We ran PBE+U on Co1 Cu2 Mn3 O8 (space group P2/c, no. 13) and found that its largest local spin magnetic moment μ_spin is 3.920 Bohr magnetons. We ran mBJ on NiWO4 (nickel(II) tungstate) (space group P2/c, no. 13) (magnetic ordering: ferromagnetic) and found that its largest local spin magnetic moment μ_spin is 1.797 Bohr magnetons. Experimentally, NiWO4 (P2/c) has an ordered moment of 2.25 μB (for Ni, by neutron diffraction, on a single crystal). We ran r2SCAN on O6 Ru1 Sn1 Sr2 (space group P4/mmm, no. 123) (remark: doubtful) and found that its largest local spin magnetic moment μ_spin is 1.456 Bohr magnetons. When cadmium thiochromite thiospinel ((001) biaxial strain, ε = +1%) is calculated with PBE, the largest local spin magnetic moment μ_spin is 2.725 Bohr magnetons, the E_strained − E_unstrained is 1.170 meV per atom and the ⟨σ∥⟩ (tension positive) is 0.955 GPa. In experiments on unstrained CdCr2S4 (normal cubic spinel, Fd-3m), the ordered moment is 3 μB (single crystal, for Cr, 2 K, SQUID magnetometry). When Na2 O6 Te1 V1 (space group R3, no. 146) is calculated with PBE+U, the largest local spin magnetic moment μ_spin is 1.000 Bohr magnetons. We ran PBEsol on ilmenite-type MnGeO3 (space group R-3) (at 20 GPa) and found that its largest local spin magnetic moment μ_spin is 4.318 Bohr magnetons. Experiment gives MnGeO3 (R-3) at ambient pressure an ordered moment of 4.6 μB (for Mn, 4.2 K, time-of-flight neutron powder diffraction). When a 2D form of Cr1 Se8 Ta3 is calculated with r2SCAN (remark: doubtful), the largest local spin magnetic moment μ_spin is 2.262 Bohr magnetons. We ran LDA on ordered MnS0.5Se0.5 (space group P4mm, no. 99) and found that its largest local spin magnetic moment μ_spin is 3.648 Bohr magnetons.